Compound & Symmetry & System & measured & Functional & Volume [Å³ per atom] \\
\hline
face-centered cubic Ba & - & - & Ba (Im-3m): volume 63.44 Å³/atom (300 K, diffraction) & DFT (r2SCAN) & 67.2 \\
hieratite (K2SiF6) & - & - & volume 14.95 Å³/atom (298 K, diffraction) & DFT (LDA) & 12.5 \\
NbRu2Al & P4/mmm & - & NbRu2Al (Fm-3m): volume 14.43 Å³/atom (diffraction) & DFT (LDA) & 14.1 \\
antifluorite Na2Te & - & - & volume 32.60 Å³/atom (diffraction) & PBEsol+D3(BJ) & 29.7 \\
3C-SiC & - & +1% axial strain in the [001] direction & unstrained SiC (F-43m): volume 10.35 Å³/atom (diffraction) & Tersoff (force field) & 10.4 \\
Zn4SeO3 & P-43m & - & - & PET-OMAD-S (machine-learned potential) & 13.9 \\
CsCl-type RuAl & - & (001) biaxial strain, ε = +2.4% & unstrained RuAl (Pm-3m): volume 13.39 Å³/atom (diffraction) & optB88-vdW & 13.9 \\
Ge2SiC & P-4m2 & (001) biaxial strain, ε = -1.5% & - & r2SCAN+rVV10 & 16.1 \\
LiBSiO4 & I-4 & (001) biaxial strain, ε = +1.6% & unstrained LiBSiO4 (I-4): volume 9.29 Å³/atom (diffraction) & DFT (PBEsol) & 9.7 \\
ZrVGe2 & P4/mmm & - & - & DFT (PBEsol) & 17.7 \\
hexagonal WC & - & external pressure of 7.5 GPa & WC (P-6m2) at ambient pressure: volume 10.38 Å³/atom (300 K, diffraction) & RPBE & 10.5 \\
ScZn & Fd-3m & - & ScZn (Pm-3m): volume 18.80 Å³/atom (diffraction) & DFT (PBEsol) & 17.9 \\
MgZnO2 & P3m1 & (0001) biaxial strain, ε = -1.5% & - & DFT (PBEsol) & 11.7 \\
NaH & Fm-3m & - & volume 14.53 Å³/atom (diffraction) & DFT (PBEsol) & 13.7 \\
LaAuGe & P63mc & +0.75% biaxial strain in the (0001) plane & unstrained LaAuGe (P63mc): volume 23.45 Å³/atom (diffraction) & r2SCAN+SOC & 23.9 \\
YVO4 & I41/amd & - & volume 13.28 Å³/atom (diffraction) & DFT (PBEsol) & 13.1 \\